At the r2SCAN+D3 level, cotunnite-type SrH2 in Pnma shows a lattice constant a of 6.299 Å, a lattice constant b of 3.818 Å and a lattice constant c of 7.262 Å. Measurements on it find a = 6.361, b = 3.857, c = 7.303 Å (293 K, diffraction, on the paper's own axes).
At the LAK level, CeNiC2 in Amm2 shows a lattice constant a of 3.937 Å, a lattice constant b of 4.550 Å and a lattice constant c of 6.178 Å. Measurements on it find a = 3.874, b = 4.546, c = 6.159 Å (orthorhombic Amm2, 293 K, single crystal XRD, on the paper's own axes).
At the DFT-PBEsol level, CsCl-type GdRh shows a lattice constant a of 3.405 Å. In experiments on it, a = 3.435 Å (diffraction).
According to revPBE+D3, rhombohedral perovskite PrAlO₃ has a lattice constant a of 5.363 Å and a lattice constant c of 12.992 Å. Experimentally, it has a = 5.334, c = 12.97 Å (rhombohedral, hexagonal cell).
At the r2SCAN+D3 level, Heusler Cu₂MnIn shows a lattice constant a of 6.129 Å. In experiments on Cu2MnIn (Fm-3m), a = 6.21 Å (L2_1 Heusler).
At the r2SCAN0 level, vysotskite (PdS) in P4₂/m shows a lattice constant a of 6.437 Å and a lattice constant c of 6.604 Å. In the lab, it shows a = 6.429, c = 6.608 Å (diffraction).
At the BLYP level, AgAsSe2 in R-3m shows a lattice constant a of 4.020 Å and a lattice constant c of 20.300 Å. Measurements on AgAsSe2 (R-3m) find a = 3.915, c = 20.376 Å (diffraction).
According to r2SCANh, CaZn₂ in Imma has a lattice constant a of 4.567 Å, a lattice constant b of 7.335 Å and a lattice constant c of 7.470 Å. Experimentally, it has a = 4.591, b = 7.337, c = 7.667 Å (on the paper's own axes).
According to rev-vdW-DF2, Ca₃Ga₃TaSi₂O₁₄ in P321 has a lattice constant a of 8.131 Å and a lattice constant c of 4.999 Å. Measurements on it find a = 8.107, c = 4.982 Å (single crystal, single-crystal X-ray diffraction).
According to DFT-PBEsol, Cs₂ZnGe₃Te₈ in P2₁2₁2₁ has a lattice constant a of 8.105 Å, a lattice constant b of 12.918 Å and a lattice constant c of 18.635 Å. In the lab, it shows a = 8.134, b = 13.114, c = 18.826 Å (293 K, diffraction, on the paper's own axes).
According to vdW-DF-cx, corundum-type Rh₂O₃ has a lattice constant a of 5.134 Å and a lattice constant c of 13.816 Å. In the lab, it shows a = 5.11, c = 13.83 Å (D5_1 type (corundum)).
According to DFT-PBE, C14 HfAl₂ in P6₃/mmc has a lattice constant a of 5.254 Å and a lattice constant c of 8.705 Å. As measured, it has a = 5.241, c = 8.674 Å (powder X-ray diffraction).
According to HSE06+D3, MnSn₂ in I4/mcm has a lattice constant a of 6.689 Å and a lattice constant c of 5.536 Å. Measurements on it find a = 6.66, c = 5.44 Å (CuAl2 type, X-ray diffraction).
At the AM05 level, PbCrO4 in P21/c shows a lattice constant a of 6.810 Å, a lattice constant b of 7.521 Å, a lattice constant c of 8.738 Å and a cell angle β of 126.53 degrees. When PbCrO4 (P21/c) is measured, b = 7.438 Å (single crystal, single-crystal X-ray diffraction, on the paper's own axes).
According to vdW-DF3-opt2, γ′-Fe₄N has a lattice constant a of 3.752 Å. Experimentally, it has a = 3.795 Å.
At the HSE06+D3 level, alpha-As2Te3 in C2/m shows a lattice constant a of 13.965 Å, a lattice constant b of 3.961 Å, a lattice constant c of 9.651 Å and a cell angle β of 95.46 degrees. Experimentally, As2Te3 (C2/m) has a = 14.4 Å (300 K, on the paper's own axes).